Calculated properties

r2SCAN+rVV10 run on strontium phosphide (Sr3P2) in C2/m, no. 12 finished: density = 3.35 g/cc, decomposition energy (negative if stable) = -26 meV atom⁻¹, cohesive energy = 3.86 eV per atom [lab value: Sr3P2 (phase not stated): density = 2.68 g/cm³]
r²SCAN run on CFe2GdSi(112) in Cmcm, no. 63 finished: r²SCAN ΔE_ads(O) = -1.507 eV
r²SCAN run on Al2Hf in Fd-3m, no. 227, treated as non-magnetic finished: formation energy = -0.5 eV per atom
r2SCAN+rVV10 run on AgPtSn2Sr2 in Pmc2_1, no. 26 finished: equilibrium crystal shape (ECS) elongation = 1.17, Wulff shape flatness = 1.071, fractional area of the dominant set of symmetry-equivalent faces on the Wulff polyhedron = 45 %, average surface energy of the equilibrium crystal shape = 0.85 J/m^2, formation energy of a 5 nm nanoparticle = -0.553 eV per atom, sphericity of the equilibrium crystal shape = 0.92
r²SCAN run on B4CaS7 in Pmn2_1, no. 31 finished: formation energy = -0.8 eV per atom
HSE run on CuSSb in Pnma, no. 62 finished: calculated E_g (direct) = 0.64 eV, calculated band gap including spin-orbit coupling = 0.57 eV
r²SCAN run on schreibersite (Fe2NiP) finished: equilibrium crystal shape (ECS) elongation = 1.21, Wulff shape flatness = 1, fractional area of the dominant set of symmetry-equivalent faces on the Wulff polyhedron = 53 %, average surface energy of the equilibrium crystal shape = 1.58 J/m^2, formation energy of a 5 nm nanoparticle = -0.170 eV per atom, sphericity of the equilibrium crystal shape = 0.91
r2SCAN+rVV10 run on Pr3Si2S8Br in C2/c finished: formation energy = -1.8 eV per atom
r²SCAN run on AsFe15Pt40 in P1, no. 1 finished: shear modulus G = 60 GPa, Young modulus = 166 GPa
a hydrogen-like model (on r2SCAN+rVV10's band mass) run on BiLaOSe2 in P4/nmm, no. 129, O-site Cl (remark: a hydrogen-like estimate) finished: donor level below the CBM (HSE06) = 0.00 eV, HSE06 trap depth of the deepest defect level, relative to the nearest band edge = 0.00 eV
a constant relaxation time in r2SCAN with spin-orbit coupling run on Ag2Se3Sn in Cc, no. 9, temperature: 300, doping: 19 finished: n-type Seebeck coefficient S (10¹⁹ cm⁻³, 300 K, CRTA) = -115 μV/K, thermoelectric power from the band structure alone for 10¹⁹ holes/cm³ at 300 K = 436 μV/K
HSE run on chalcopyrite copper gallium disulfide finished: net magnetization = 0.0 μ_B/atom
the study of a defect in HSE06 (with r2SCAN's lattice and size correction) run on MgZn2Se3 in Cc, Sb on Mg's site finished: donor level below the CBM (HSE06) = 0.72 eV, defect acceptor ionization energy E_A − E_V calculated with HSE06 = 2.55 eV, HSE06 trap depth of the deepest defect level, relative to the nearest band edge = 0.72 eV
HSEsol run on sulvanite-type Cu3TaS4 in P-43m finished: calculated band-gap energy = 2.9 eV [lab value: band gap = 2.83 eV (powder, optical spectroscopy)]
r²SCAN run on NiSc2Si3(102) in Fmmm, no. 69, treated as non-magnetic finished: γ_surf = 1.4 J/m^2
GGA-PBEsol run on CaN2Nb(10-14) in R-3m, no. 166 finished: work function = 2.4 eV